| Crystal | Space group | System | Functional | Remark | Result | experiment |
|---|---|---|---|---|---|---|
| La2CuAuZn4Sn2 | Amm2 | - | PET-OMAD-S (machine-learned potential) | - | volume 20.7 Å³ per atom | - |
| In2Se5 (indium selenide) | I4/m | - | HLE16 | doubtful | hole mass (harmonic mean over directions) 1.620 m_e | - |
| LaPbO2Br | I4mm | +1% biaxial strain in the (001) plane | PBEsol | - | energy relative to the unstrained cell 1.643 meV/atom; mean in-plane stress, positive in tension 1.222 GPa | - |
| NaLiZnSe2 (sodium lithium zinc selenide) | Cm | - | r2SCAN | - | volume 20.9 Å³ per atom | - |
| CaF2 | P42/mnm | - | PBEsol | - | shear modulus (Hill average) 23.17 GPa; Young's modulus (Hill average) 62.63 GPa; elastic constant C11 77.12 GPa; elastic constant C12 67.52 GPa; elastic constant C13 53.53 GPa | CaF2 (Fm-3m): Young's modulus 111 GPa (polycrystal); CaF2 (fluorite, Fm-3m): shear modulus 41.8 GPa |
| Na2AcYTe2S2 | P2/m | - | r2SCAN+D3(BJ) | - | energy of formation -1.82 eV per atom | - |
| Ta-Ir-Ni-Al compound TaIrNiAl | R3m | - | HSE06 | - | volume 14.2 Å³ per atom | - |
| Sn2F3Br | Cmcm | - | HSE06 | - | calculated band gap 3.46 eV | - |
| ZnGeAs2 | P-4m2 | - | r2SCAN+rVV10 | - | volume 22.3 Å³ per atom | ZnGeAs2 (I-42d): volume 22.40 Å³/atom (diffraction) |
| Pb2O3 (dilead trioxide) | P2_1/c | - | r2SCAN | without LO-TO splitting | top optical phonon 565 cm⁻¹ | - |
| K4NiSb2S8 | P-1 | - | LDA | - | energy of formation -0.75 eV per atom | - |
| GaSbNP | P3m1 | on the lattice of GaAlNP | r2SCAN | - | density of states within about 0.2 eV of the Fermi level 0.185 states/eV per atom | - |